First-principles data

Q: What does HSE06 give for BaSrHfZrO6 [F-43m]?
A: The calculated E_gap is 5.0 eV.

Task: estimate the HSE06 result for sodium yttrium orthosilicate (NaYSiO₄) [No. 62].
Answer: calculated E_gap 6.1 eV

Task: estimate the r2SCAN result for Mg₂Ni₁₂P₇ [No. 147].
Answer: calculated E_gap 0.0 eV

Task: estimate the HSE06 result for CaFeNa₂O₄ [No. 82].
Answer: calculated E_gap 3.1 eV

Task: estimate the HSE06 result for Ra2MgMoO6 [Fm-3m].
Answer: calculated E_gap 3.5 eV

Q: What does HSE06 give for LaS₄Y₃ [No. 65]?
A: The calculated E_gap is 0.0 eV.

Q: What does r2SCAN give for trirubidium hydrogen diselenate (Rb₃HSe₂O₈) [No. 15]?
A: The calculated E_gap is 4.7 eV.

Task: estimate the r2SCAN+rVV10 result for Ba₄STe₃ [No. 47].
Answer: calculated E_gap 1.9 eV

Q: What does HSE06 give for AgEuF₆Rb₂ [No. 2]?
A: The calculated E_gap is 2.7 eV.

Q: What does HSE06 give for Ba₃MnO₉Sn₂ [No. 164]?
A: The calculated E_gap is 2.1 eV.

Q: What does HSE06 give for AgLi₃Pu₂Se₆ [No. 12]?
A: The calculated E_gap is 0.8 eV.

Task: estimate the HSE06 result for LiAlMo2O8 [P-1].
Answer: calculated E_gap 5.2 eV

Task: estimate the r2SCAN+U result for plutonium trichloride (PuCl₃) [No. 176].
Answer: calculated E_gap 1.6 eV

Q: What does HSE06 give for digallium tritelluride (Ga₂Te₃) [No. 14]?
A: The calculated E_gap is 1.6 eV.
In the lab, Ga2Te3 (sphalerite type, F-43m) shows a band gap of 1.1 eV.

Q: What does HSE06 give for O₈Rb₂Se₂Sr [No. 166]?
A: The calculated E_gap is 6.1 eV.

Q: What does HSE06 give for GaMoO₆W [No. 7]?
A: The calculated E_gap is 1.2 eV.

Q: What does HSE06 give for Bi3InS6 [P21/m]?
A: The calculated E_gap is 1.4 eV.

Task: estimate the HSE06 result for BiSc₃Te₂ [No. 71].
Answer: calculated E_gap 0.0 eV

Task: estimate the HSE06 result for Cs2Na(NH2)3 [P42/m].
Answer: calculated E_gap 3.1 eV

Q: What does HSE06 give for GdNi2O4 [C2/c]?
A: The calculated E_gap is 2.3 eV.

Task: estimate the HSE06 result for β-manganese(II) selenide.
Answer: calculated E_gap 3.3 eV
Experiment gives MnSe (F-43m) a band gap of 3.4 eV (film).

Q: What does HSE06 give for MnGa2Se2S2 [P1]?
A: The calculated E_gap is 3.0 eV.

Q: What does r2SCAN+rVV10 give for C4H7O2N [P21]?
A: The calculated E_gap is 5.2 eV.

Q: What does HSE06 give for CoPd₂Te₄ [No. 12]?
A: The calculated E_gap is 0.0 eV.

Task: estimate the r2SCAN result for CaVGe3 [P63/mmc].
Answer: calculated E_gap 0.0 eV

Q: What does HSE06 give for CdTe₂Zn [No. 115]?
A: The calculated E_gap is 1.8 eV.

Q: What does HSE06 give for CuO₅Ti₂ [No. 15]?
A: The calculated E_gap is 3.5 eV.

Q: What does r2SCAN+rVV10 give for As₂Ba₄S [No. 122]?
A: The calculated E_gap is 1.4 eV.

Task: estimate the HSE06 result for BaBe₂Cl₆ [No. 15].
Answer: calculated E_gap 6.2 eV

Q: What does HSE06 give for As₃NaZn₄ [No. 194]?
A: The calculated E_gap is 0.4 eV.

Q: What does HSE06 give for Na₂Si₃O₇·H₂O [No. 14]?
A: The calculated E_gap is 6.4 eV.

Q: What does r2SCAN+U give for CoMn₃Ni₂O₂₄P₆ [No. 1]?
A: The calculated E_gap is 0.7 eV.